{"formula": "BaSrNiMoO6", "sg": "F-43m", "xc": "DFT (PBEsol)", "shear modulus (Hill average) [GPa]": 76.33, "Young's modulus (Hill average) [GPa]": 196.4, "highest zone-centre vibration of the computed cell [cm⁻¹]": 774.2, "largest spin moment on one atom [μB]": 1.558, "Poisson's ratio (Hill average)": 0.286, "longitudinal speed of sound in a polycrystal [km/s]": 6.307}
{"formula": "HfTiN (hafnium titanium nitride)", "sg": "P3m1, #156", "xc": "PET-OMat-S (machine-learned potential)", "shear modulus (Hill average) [GPa]": 77.76, "Young's modulus (Hill average) [GPa]": 200.9, "elastic constant C11 [GPa]": 318.8, "elastic constant C12 [GPa]": 78.82, "elastic constant C13 [GPa]": 82.66, "elastic constant C33 [GPa]": 320.1}
{"formula": "SnSi6C", "sg": "Cm, #8", "xc": "DFT (PBEsol)", "shear modulus (Hill average) [GPa]": 52.47, "Young's modulus (Hill average) [GPa]": 133.4, "Poisson's ratio (Hill average)": 0.271, "longitudinal speed of sound in a polycrystal [km/s]": 7.015, "transverse speed of sound in a polycrystal [km/s]": 3.930, "elastic Debye temperature [K]": 494.4}
{"formula": "Ta2WMn", "sg": "Fm-3m", "xc": "PET-OMat-S (machine-learned potential)", "shear modulus (Hill average) [GPa]": 87.90, "Young's modulus (Hill average) [GPa]": 234.9, "elastic constant C11 [GPa]": 376.7, "elastic constant C12 [GPa]": 170.8, "elastic constant C44 [GPa]": 79.09, "Poisson's ratio (Hill average)": 0.337}
{"formula": "intermetallic Ir2CoAl", "sg": "P3m1, #156", "xc": "MACE-MPA-0 (machine-learned potential)", "shear modulus (Hill average) [GPa]": 98.22, "Young's modulus (Hill average) [GPa]": 256.3, "elastic constant C11 [GPa]": 371.7, "elastic constant C12 [GPa]": 163.3, "elastic constant C13 [GPa]": 138.8, "elastic constant C33 [GPa]": 345.5}
{"formula": "FeGe2 (iron germanide)", "sg": "P42/mnm, #136", "xc": "r2SCAN meta-GGA", "shear modulus (Hill average) [GPa]": 70.34, "Young's modulus (Hill average) [GPa]": 178.3, "elastic constant C11 [GPa]": 183.9, "elastic constant C12 [GPa]": 151.3, "elastic constant C13 [GPa]": 60.15, "elastic constant C33 [GPa]": 241.8}
{"formula": "intermetallic CoAl3", "sg": "P63/mmc, #194", "xc": "PET-OMat-S (machine-learned potential)", "shear modulus (Hill average) [GPa]": 54.30, "Young's modulus (Hill average) [GPa]": 142.2, "elastic constant C11 [GPa]": 207.7, "elastic constant C12 [GPa]": 134.0, "elastic constant C13 [GPa]": 48.86, "elastic constant C33 [GPa]": 242.1}
{"formula": "intermetallic LaYAu4", "sg": "P4/mmm, #123", "xc": "MACE-MPA-0 (machine-learned potential)", "shear modulus (Hill average) [GPa]": 23.76, "Young's modulus (Hill average) [GPa]": 64.77, "elastic constant C11 [GPa]": 104.6, "elastic constant C12 [GPa]": 53.79, "elastic constant C13 [GPa]": 64.85, "elastic constant C33 [GPa]": 147.8}
{"formula": "CrPS4", "sg": "C2/m", "xc": "rVV10", "shear modulus (Hill average) [GPa]": 19.68, "Young's modulus (Hill average) [GPa]": 49.43, "largest spin moment on one atom [μB]": 2.717, "Poisson's ratio (Hill average)": 0.256, "lab value": "ordered moment = 2.8 μB (for Cr, give or take 0.1, at 3 K, by neutron diffraction, on a powder)"}
{"formula": "Ba2AgZn3Sb4 (barium silver zinc antimonide)", "sg": "P-4m2, #115", "xc": "PET-OMat-S (machine-learned potential)", "shear modulus (Hill average) [GPa]": 17.19, "Young's modulus (Hill average) [GPa]": 45.85, "elastic constant C11 [GPa]": 68.59, "elastic constant C12 [GPa]": 41.45, "elastic constant C13 [GPa]": 30.08, "elastic constant C33 [GPa]": 72.23}
{"formula": "intermetallic Mg3ZnLa4Sn4", "sg": "C2/m, #12", "xc": "PET-OMat-S (machine-learned potential)", "shear modulus (Hill average) [GPa]": 31.28, "Young's modulus (Hill average) [GPa]": 77.59, "highest zone-centre vibration of the computed cell [cm⁻¹]": 232.0, "energy of mixing from MgLaSn and ZnLaSn in the I4/mmm structure [meV/atom]": 4.47, "Poisson's ratio (Hill average)": 0.240, "longitudinal speed of sound in a polycrystal [km/s]": 4.011}
{"formula": "Hf2ZrFe", "sg": "Cmc21", "xc": "SevenNet-0 (machine-learned potential)", "shear modulus (Hill average) [GPa]": 12.92, "Young's modulus (Hill average) [GPa]": 37.14, "highest zone-centre vibration of the computed cell [cm⁻¹]": 191.3, "energy of mixing from Zr3Fe and Hf3Fe in the Cmcm structure [meV/atom]": -1.179, "Poisson's ratio (Hill average)": 0.437, "longitudinal speed of sound in a polycrystal [km/s]": 3.300}
{"formula": "intermetallic AgCuNiSn", "sg": "R-3m, #166", "xc": "PET-OMat-S (machine-learned potential)", "shear modulus (Hill average) [GPa]": 28.89, "Young's modulus (Hill average) [GPa]": 79.94, "elastic constant C11 [GPa]": 175.6, "elastic constant C12 [GPa]": 93.78, "elastic constant C13 [GPa]": 74.98, "elastic constant C33 [GPa]": 191.4}
{"formula": "Au6Cu", "sg": "I4/mmm", "xc": "PET-OMat-S (machine-learned potential)", "remark": "doubtful: the cells may differ in a second way, such as a distortion that only some of them made, so their differences needn't come from the stated change", "shear modulus (Hill average) [GPa]": 9.80, "Young's modulus (Hill average) [GPa]": 28.68, "highest zone-centre vibration of the computed cell [cm⁻¹]": 183.0}
{"formula": "ZnBa2NAs", "sg": "P21/m, #11", "xc": "PET-OMAD-S (machine-learned potential)", "shear modulus (Hill average) [GPa]": 25.18, "Young's modulus (Hill average) [GPa]": 63.65, "Poisson's ratio (Hill average)": 0.264, "longitudinal speed of sound in a polycrystal [km/s]": 3.742, "transverse speed of sound in a polycrystal [km/s]": 2.119, "elastic Debye temperature [K]": 238.6}
{"formula": "Cs2ZnSi (cesium zinc silicide)", "sg": "Cmcm, #63", "xc": "PET-MAD-S 1.6 (machine-learned potential)", "shear modulus (Hill average) [GPa]": 7.07, "Young's modulus (Hill average) [GPa]": 18.41, "Poisson's ratio (Hill average)": 0.303, "longitudinal speed of sound in a polycrystal [km/s]": 2.518, "transverse speed of sound in a polycrystal [km/s]": 1.338, "elastic Debye temperature [K]": 132.7}
{"formula": "Hf2C (hafnium carbide)", "sg": "P-3m1, #164", "xc": "PET-OMat-S (machine-learned potential)", "shear modulus (Hill average) [GPa]": 49.01, "Young's modulus (Hill average) [GPa]": 132.0, "elastic constant C11 [GPa]": 311.5, "elastic constant C12 [GPa]": 72.86, "elastic constant C13 [GPa]": 60.53, "elastic constant C33 [GPa]": 285.2}
{"formula": "intermetallic BaCaHgBi2", "sg": "Cmc21, #36", "xc": "SevenNet-l3i5 (machine-learned potential)", "shear modulus (Hill average) [GPa]": 8.88, "Young's modulus (Hill average) [GPa]": 24.01, "Poisson's ratio (Hill average)": 0.352, "longitudinal speed of sound in a polycrystal [km/s]": 2.289, "transverse speed of sound in a polycrystal [km/s]": 1.094, "elastic Debye temperature [K]": 111.3}
{"formula": "intermetallic La3Zn2CdGa9", "sg": "F222, #22", "xc": "MACE-MPA-0 (machine-learned potential)", "shear modulus (Hill average) [GPa]": 34.99, "Young's modulus (Hill average) [GPa]": 89.33, "highest zone-centre vibration of the computed cell [cm⁻¹]": 232.8, "energy of mixing from LaZnGa3 and LaCdGa3 in the I-4m2 structure [meV/atom]": 0.870, "Poisson's ratio (Hill average)": 0.276, "longitudinal speed of sound in a polycrystal [km/s]": 4.061}
{"formula": "intermetallic TaNb3Fe12", "sg": "Im-3m, #229", "xc": "SevenNet-0 (machine-learned potential)", "shear modulus (Hill average) [GPa]": 30.72, "Young's modulus (Hill average) [GPa]": 86.13, "highest zone-centre vibration of the computed cell [cm⁻¹]": 222.8, "energy of mixing from NbFe3 and TaFe3 in the Pm-3m structure [meV/atom]": 0.188, "Poisson's ratio (Hill average)": 0.402}
{"formula": "Zn6Sb3AsO12", "sg": "Pc, #7", "xc": "SevenNet-0+D3(BJ) (machine-learned potential)", "shear modulus (Hill average) [GPa]": 14.99, "Young's modulus (Hill average) [GPa]": 36.90, "highest zone-centre vibration of the computed cell [cm⁻¹]": 715.2, "energy of mixing from Zn3As2O6 and Zn3Sb2O6 in the P21/c structure [meV/atom]": 2.766, "Poisson's ratio (Hill average)": 0.231, "longitudinal speed of sound in a polycrystal [km/s]": 2.934}
{"formula": "Ta6CuPd3", "sg": "Amm2", "xc": "EAM (force field)", "shear modulus (Hill average) [GPa]": 48.06, "Young's modulus (Hill average) [GPa]": 130.9, "highest zone-centre vibration of the computed cell [cm⁻¹]": 178.6, "energy of mixing from Ta3Pd2 and Ta3Cu2 in the I4/mmm structure [meV/atom]": -0.308, "Poisson's ratio (Hill average)": 0.362, "longitudinal speed of sound in a polycrystal [km/s]": 3.942}
{"formula": "MgSeO4", "sg": "I-4", "xc": "MACE-MPA-0 (machine-learned potential)", "shear modulus (Hill average) [GPa]": 8.02, "Young's modulus (Hill average) [GPa]": 20.25, "elastic constant C11 [GPa]": 28.69, "elastic constant C12 [GPa]": 0.11, "elastic constant C13 [GPa]": 11.39, "elastic constant C33 [GPa]": 26.91}
{"formula": "CaAg2Se2", "sg": "P-3m1", "xc": "PET-OMat-S (machine-learned potential)", "shear modulus (Hill average) [GPa]": 20.41, "Young's modulus (Hill average) [GPa]": 54.07, "elastic constant C11 [GPa]": 80.94, "elastic constant C12 [GPa]": 40.39, "elastic constant C13 [GPa]": 35.64, "elastic constant C33 [GPa]": 77.45}
{"formula": "intermetallic Ir2RhCo3", "sg": "P3m1, #156", "xc": "MACE-MPA-0 (machine-learned potential)", "shear modulus (Hill average) [GPa]": 128.2, "Young's modulus (Hill average) [GPa]": 331.7, "elastic constant C11 [GPa]": 521.2, "elastic constant C12 [GPa]": 197.1, "elastic constant C13 [GPa]": 142.7, "elastic constant C33 [GPa]": 421.5}
{"formula": "InS (indium sulfide)", "sg": "C2/m, #12", "xc": "rev-vdW-DF2", "shear modulus (Hill average) [GPa]": 15.03, "Young's modulus (Hill average) [GPa]": 38.51, "Poisson's ratio (Hill average)": 0.281}
{"formula": "intermetallic WRuNi2", "sg": "P4/mmm, #123", "xc": "MACE-MPA-0 (machine-learned potential)", "shear modulus (Hill average) [GPa]": 119.5, "Young's modulus (Hill average) [GPa]": 310.6, "elastic constant C11 [GPa]": 374.1, "elastic constant C12 [GPa]": 212.0, "elastic constant C13 [GPa]": 184.5, "elastic constant C33 [GPa]": 419.6}
{"formula": "Zn3Mg3S5Se", "sg": "Cm, #8", "xc": "PET-OMat-S (machine-learned potential)", "shear modulus (Hill average) [GPa]": 24.15, "Young's modulus (Hill average) [GPa]": 63.75, "Poisson's ratio (Hill average)": 0.320, "longitudinal speed of sound in a polycrystal [km/s]": 5.368, "transverse speed of sound in a polycrystal [km/s]": 2.762, "elastic Debye temperature [K]": 327.5}
{"formula": "intermetallic Ti2PtNi2", "sg": "P4/mbm, #127", "xc": "PET-OMat-S (machine-learned potential)", "shear modulus (Hill average) [GPa]": 73.24, "Young's modulus (Hill average) [GPa]": 193.7, "elastic constant C11 [GPa]": 291.3, "elastic constant C12 [GPa]": 146.0, "elastic constant C13 [GPa]": 137.4, "elastic constant C33 [GPa]": 227.7}
{"formula": "intermetallic WPd7Pt", "sg": "Imm2, #44", "xc": "EAM (force field)", "shear modulus (Hill average) [GPa]": 44.66, "Young's modulus (Hill average) [GPa]": 124.2, "highest zone-centre vibration of the computed cell [cm⁻¹]": 186.2, "energy of mixing from WPt8 and WPd8 in the I4/mmm structure [meV/atom]": 11.03, "Poisson's ratio (Hill average)": 0.391, "longitudinal speed of sound in a polycrystal [km/s]": 4.255}
{"formula": "Bi4SSe5", "sg": "Cm, #8", "xc": "PET-MAD-S 1.6+D3(BJ) (machine-learned potential)", "shear modulus (Hill average) [GPa]": 18.99, "Young's modulus (Hill average) [GPa]": 48.12, "highest zone-centre vibration of the computed cell [cm⁻¹]": 232.6, "Poisson's ratio (Hill average)": 0.267}
{"formula": "intermetallic W3Ta2MoAl2", "sg": "Pm, #6", "xc": "r2SCAN meta-GGA", "shear modulus (Hill average) [GPa]": 128.9, "Young's modulus (Hill average) [GPa]": 326.9, "energy of mixing from W3Mo3Al2 and W3Ta3Al2 in the Pmm2 structure [meV/atom]": -31.46, "Poisson's ratio (Hill average)": 0.268, "longitudinal speed of sound in a polycrystal [km/s]": 5.419, "transverse speed of sound in a polycrystal [km/s]": 3.050}